Q: What does optB88-vdW give for TaTiC2 (P4/mmm, no. 123)?
A: The θD from elastic constants is 697.2 K.

Q: What does GFN1-xTB (tight binding) give for SnGe (P63/mmc) (remark: doubtful: it relaxed to a cell whose proportions differ from the given one's by over 8%)?
A: The θD from elastic constants is 262.2 K.

Q: What does DFT (PBEsol) give for NaPt2S3 (R-3m, no. 166)?
A: The θD from elastic constants is 192.2 K.

Q: What does DFT (PBEsol) give for PbCaH4 (Pmn21, no. 31)?
A: The θD from elastic constants is 255.4 K.

Q: What does DFT (PBE) give for Sn3Ge3Pb4 (Imm2)?
A: The θD from elastic constants is 157.2 K.

Experimentally, Ge (diamond, Fd-3m) has a Debye temperature of 374 K (300 K).
Q: What does GFN1-xTB (tight binding) give for germanium (Cmcm, no. 63)?
A: The θD from elastic constants is 264.8 K.

Q: What does DFT (r2SCAN) give for TiGe2O6 (C2, no. 5)?
A: The θD from elastic constants is 287.5 K.

Experimentally, Ni (Fm-3m) has a Debye temperature of 474 K (from elastic constants, room-temperature elastic data).
Q: What does MEAM (force field) give for hcp nickel?
A: The θD from elastic constants is 487.9 K.

Q: What does DFT (PBEsol) give for osmium diselenide (Pnnm, no. 58)?
A: The θD from elastic constants is 382.7 K.

Task: estimate the DFT (PBEsol) result for B2PAs (P-4m2, no. 115).
Answer: θD from elastic constants 821.1 K

Task: estimate the DFT (PBEsol) result for MgScS2I (I-4m2, no. 119).
Answer: θD from elastic constants 233.5 K

Q: What does DFT (PBEsol) give for YAlN2 (P3m1, no. 156)?
A: The θD from elastic constants is 428.9 K.

Q: What does PET-MAD-S 1.6 (machine-learned potential) give for Sn5Si11 (Pm)?
A: The θD from elastic constants is 358.0 K.

Task: estimate the DFT-LDA result for Sn2CGe (P-4m2, no. 115).
Answer: θD from elastic constants 335.0 K

Q: What does BLYP give for LaBiGa2O6 (R3, no. 146)?
A: The θD from elastic constants is 380.4 K.

Task: estimate the PET-OMat-S (machine-learned potential) result for Ga4AlAs5 (I-4).
Answer: θD from elastic constants 329.2 K

When Al (Fm-3m) is measured, the Debye temperature is 394 K (fcc, mean value).
Q: What does EAM (force field) give for fcc aluminum?
A: The θD from elastic constants is 432.3 K.

Q: What does DFT (PBEsol) give for MgNiF4 (Cmmm, no. 65)?
A: The θD from elastic constants is 508.9 K.

Q: What does DFT (PBEsol) give for TiTaFe2 (Fm-3m)?
A: The θD from elastic constants is 385.1 K.

Task: estimate the DFT (PBEsol) result for MgCd3S2Se2 (P3m1).
Answer: θD from elastic constants 210.8 K

Task: estimate the DFT (PBEsol) result for Hf3Si3N8 (R3, no. 146).
Answer: θD from elastic constants 467.9 K

Task: estimate the PBE+D3(BJ) result for orthorhombic barium chloride (Pnma, no. 62).
Answer: θD from elastic constants 193.6 K

Task: estimate the PET-MAD-S 1.6+D3(BJ) (machine-learned potential) result for In4PAs2Sb (Cm).
Answer: θD from elastic constants 228.7 K

Task: estimate the GFN1-xTB (tight binding) result for Ga5As4Sb (Cm).
Answer: θD from elastic constants 265.0 K